trigonal PbBi<sub>4</sub>Te<sub>7</sub> (space group No. 164), 300 K; r²SCAN+rVV10; lattice thermal conductivity 1.2 W/(m K); isotopically pure lattice thermal conductivity 1.2 W/(m K); lattice thermal conductivity in 100 nm grains 0.94 W/(m K); lattice thermal diffusivity 1.0 mm²/s; isochoric heat capacity 1.17 MJ/(m³ K); heat capacity weighted anharmonic linewidth percent of frequency 2.3 [experiment: thermal conductivity 1.71 W/(m K) (in the basal plane, 295 K, less the electrons' part, phonon part of the measured thermal conductivity)]
rhombohedral Ca<sub>3</sub>WO<sub>6</sub> (space group No. 148), 300 K; r2SCAN; lattice thermal conductivity (a) 6.7 W/(m K); lattice thermal conductivity (b) 6.7 W/(m K); lattice thermal conductivity (c) 6.2 W/(m K)